Q: What does r2SCAN meta-GGA give for monoclinic Rb$_2$CaMn$_2$Te$_4$ (C2/m, No. 12)?
A: The volume per atom is 35 A^3/atom.

Q: What does r2SCAN meta-GGA give for CsSrCO3F (P-6m2) (-3% biaxial strain in the (11-20) plane)?
A: The volume per atom is 17 A^3/atom.

Task: estimate the rVV10 result for Sr3Bi2O4Te2 (R-3m).
Answer: volume per atom 22 A^3/atom

Q: What does PBEsol+D3(BJ) give for tetragonal ordered Ga$_{0.2}$Al$_{0.8}$N (I$\bar{4}$, No. 82) (uniaxial [110] strain of +2%)?
A: The volume per atom is 11 A^3/atom.

Q: What does rev-vdW-DF2 give for 1T-vanadium disulfide (biaxially strained by -1% in the (10$\bar{1}$0) plane)?
A: The volume per atom is 16 A^3/atom.

Q: What does BEEF-vdW give for tetragonal dimanganese boride (I4/mcm, No. 140) (uniaxial [100] strain of -3%)?
A: The volume per atom is 9 A^3/atom.
When unstrained Mn2B (I4/mcm) is measured, the volume is 9.29 Å³/atom (diffraction).

Task: estimate the PET-OMat-S (machine-learned potential) result for tetragonal WNi$_4$ (I4/m, No. 87) (uniaxial [110] strain of +1.2%).
Answer: volume per atom 12 A^3/atom
In experiments on unstrained WNi4 (I4/m), the volume is 11.67 Å³/atom (diffraction).

Task: estimate the SCAN result for tetragonal K$_2$ZnCl$_2$Br$_2$ (I4/mmm, No. 139).
Answer: volume per atom 28 A^3/atom

Task: estimate the r2SCAN+D3(BJ) result for CaPtO3 (P6322).
Answer: volume per atom 14 A^3/atom
Experimentally, CaPtO3 (Cmcm) has a volume of 11.40 Å³/atom (diffraction).

Q: What does PET-OMAD-S (machine-learned potential) give for CdBe4S3Te2 (Imm2)?
A: The volume per atom is 19 A^3/atom.

Q: What does PET-OMAD-S (machine-learned potential) give for In4Al3P6Sb (R3m)?
A: The volume per atom is 24 A^3/atom.

Q: What does DFT (PBEsol) give for In3Ga3Sb2As4 (P3m1)?
A: The volume per atom is 27 A^3/atom.

Task: estimate the DFT-LDA result for rhombohedral ordered InP$_{0.75}$As$_{0.25}$ (R3m, No. 160).
Answer: volume per atom 26 A^3/atom

Q: What does DFT (PBEsol) give for cubic antiperovskite Ca$_3$GeO (biaxially strained by +1% in the (001) plane)?
A: The volume per atom is 21 A^3/atom.
In the lab, unstrained Ca3GeO (Pm-3m) shows a volume of 21.14 Å³/atom (diffraction).

Task: estimate the HSE06+D3 result for SnIBr2 (C2/m).
Answer: volume per atom 47 A^3/atom

Task: estimate the rev-vdW-DF2 result for 4Hc-tantalum diselenide (biaxially strained by +1% in the (0001) plane).
Answer: volume per atom 22 A^3/atom
Measurements on unstrained TaSe2 (P63mc) find a volume of 21.75 Å³/atom (diffraction).

Q: What does r2SCAN+D3(BJ) give for monoclinic silicon tetrafluoride (C2/c, No. 15) (biaxially strained by -1% in the (001) plane)?
A: The volume per atom is 13 A^3/atom.
In experiments on unstrained SiF4 (I-43m), the volume is 15.83 Å³/atom (diffraction).

Q: What does SevenNet-l3i5 (machine-learned potential) give for cubic potassium hexachlorotantalate(IV) (Fm$\bar{3}$m, No. 225) (biaxially strained by +0.5% in the (110) plane)?
A: The volume per atom is 30 A^3/atom.
In the lab, unstrained K2TaCl6 (Fm-3m) shows a volume of 27.72 Å³/atom (293 K, diffraction).

Task: estimate the PET-MAD-S 1.6 (machine-learned potential) result for PdNiGe2 (P21/m) (-1.2% uniaxial strain along [001]).
Answer: volume per atom 15 A^3/atom

Task: estimate the r2SCAN meta-GGA result for tetragonal PtPd$_6$Hg (P4/mmm, No. 123).
Answer: volume per atom 16 A^3/atom

Task: estimate the DFT (PBEsol) result for tetragonal Ir$_5$CuAl$_4$ (P4/mmm, No. 123) (biaxially strained by -1.5% in the (001) plane).
Answer: volume per atom 13 A^3/atom

Task: estimate the optB88-vdW result for tetragonal bismuth (I4/mmm, No. 139) (remark: doubtful).
Answer: volume per atom 32 A^3/atom
When Bi (R-3m) is measured, the volume is 35.38 Å³/atom (diffraction).

Q: What does PET-OMat-S (machine-learned potential) give for AlB5N6 (P3m1) (at 6 GPa)?
A: The volume per atom is 7 A^3/atom.

Q: What does DFT-LDA give for tetragonal SbSO (I4/mmm, No. 139)?
A: The volume per atom is 17 A^3/atom.